DFT results

compound, symmetry, system, theory, remark, result, experiment
Al1 N3 Sc2, "I4/mmm, tetragonal", -, SevenNet-l3i5 (machine-learned potential), -, formation enthalpy -1.6 eV/atom, -
K3TaNb2O9, Cm, +2% biaxial strain in the (001) plane, SevenNet-0 (machine-learned potential), -, V/N 14 A^3/atom, -
KBa4Bi3O, I4/mcm, -, GGA-PBE, -, G_VRH 15.11 GPa; Young's modulus (Voigt–Reuss–Hill average) 37.12 GPa; elastic modulus C11 42.77 GPa; elastic modulus C12 9.99 GPa; elastic modulus C13 14.28 GPa, -
Co6 Ga6 Mg1, "P6/mmm, hexagonal", -, r²SCAN, -, magnetic moment 0.6 μB per atom, -
W, Im-3m, -, SCAN, -, V/N 15 A^3/atom, volume 15.85 Å³/atom (diffraction)
Al1 As1 B1 N1, "Pmm2, orthorhombic", -, PBE+D3(BJ), -, density of electronic states g(E) within roughly 0.2 eV on either side of the Fermi level 0.200 states/eV per atom; ⟨v_F⟩ 8.256 10⁵ m/s, -
Ge5 Hf1 N8, "I-4, tetragonal", -, TASK, -, "calculated direct gap E_g,dir 2.507 eV", -
Fe1 Li1 N1, "P6_3mc, hexagonal", +0.75% [0001] uniaxial strain, MACE-MPA-0 (machine-learned potential), doubtful: it relaxed to a cell whose proportions differ from the given one's by over 8%, strain energy per atom 0.180 meV/atom; σ_uniaxial (tensile > 0) 0.735 GPa, -
Hf1 N1 W1, "Cm, monoclinic", lattice fixed to that of TiWN, DFT-LDA, -, density of electronic states g(E) within roughly 0.2 eV on either side of the Fermi level 0.276 states/eV per atom, -
Hf1 N8 Ti1 Zr6, "P2/m, monoclinic", "+3% strain along the [010] axis, no transverse cell relaxation", GGA-PBEsol, -, density of electronic states g(E) within roughly 0.4 eV on either side of the Fermi level 0.347 states/eV per atom; strain energy per atom 14.19 meV/atom; σ_uniaxial (tensile > 0) 12.95 GPa, -
SiGe, Ama2, -0.8% uniaxial strain along [100], GFN1-xTB (tight binding), without LO-TO splitting, highest Γ-point phonon frequency 436 cm-1, "Si0.5Ge0.5 (diamond-type random alloy, Fd-3m): highest zone-centre phonon 490 cm⁻¹ (film, 300 K, Raman scattering)"
Be12 V1, "I4/mmm, tetragonal", -, PET-OMat-S (machine-learned potential), -, V/N 8 A^3/atom, -
cubic La2O3, Ia-3, -, r2SCAN+rVV10, -, "calculated direct gap E_g,dir 3.952 eV", "La2O3 (C-form, Ia-3): optical gap 5.6 eV (film, onset of strong absorption, UV absorption edge)"
PtNi3Ge4, Pmc21, +4.5% uniaxial strain along [100], WC, -, density of electronic states g(E) within roughly 0.4 eV on either side of the Fermi level 0.326 states/eV per atom; σ_uniaxial (tensile > 0) 3.939 GPa, -
ZnGeN2 (zinc germanium dinitride), "R3m, rhombohedral", -, PET-OMat-S (machine-learned potential), -, G_VRH 78.09 GPa; Young's modulus (Voigt–Reuss–Hill average) 198.0 GPa; elastic modulus C11 265.7 GPa; elastic modulus C12 95.63 GPa; elastic modulus C13 66.73 GPa; elastic modulus C33 288.0 GPa, -
CoPd3Si4, Pm, +1.2% biaxial strain in the (001) plane, GGA-PBE, doubtful: it includes the strain energy of another functional's geometry, strain energy per atom -2.762 meV/atom, -
MoS2 (moly disulfide), -, "sheet, isotropic in-plane strain of +1.2%", GGA-PBE, -, "calculated direct gap E_g,dir 1.555 eV", -
TaHfW2N4, Pmm2, Pmm2 order with 67% unlike pairs, r²SCAN, -, density of electronic states g(E) within roughly 0.4 eV on either side of the Fermi level 0.236 states/eV per atom; relative energy taking the Pmm2 atomic ordering with 44% unlike-species pairs as zero -24.51 meV/atom, -
Ga1 Mo1, "P2_13, cubic", -, GGA-PBEsol, -, V/N 15 A^3/atom, -
Ag3Sn, P-6m2, -, r²SCAN, doubtful, density of electronic states g(E) within roughly 0.2 eV on either side of the Fermi level 0.288 states/eV per atom; ⟨v_F⟩ 11.23 10⁵ m/s, -
ordered Hf0.75Zr0.25O2, "P-42m, tetragonal", -2.4% (001) biaxial strain, PET-MAD-S 1.6+D3(BJ) (machine-learned potential), -, lowest optical phonon frequency at Γ (imaginary shown as negative) 83.65 cm-1, -
Co5 Ni4 Pt1, "P3m1, trigonal", -, GGA-PBEsol, -, density of electronic states g(E) within roughly 0.2 eV on either side of the Fermi level 1.048 states/eV per atom; spin polarization near the Fermi level -68.54 %; maximum local spin moment 1.760 μB, -
cubic trilithium bismuthide, "Fm-3m, cubic", -1.2% (001) biaxial strain, GGA-PBEsol, -, harmonic mean of the directional hole effective masses 0.215 mₑ; strain energy per atom 0.825 meV/atom; average of the two in-plane principal stresses (tension taken as positive) -0.477 GPa, -
rutile SnO2, P42/mnm, +0.75% shear strain between [100] and [001], GGA-PBE, -, "calculated direct gap E_g,dir 0.681 eV", SnO2 (P42/mnm): band gap 3.7 eV (n-type)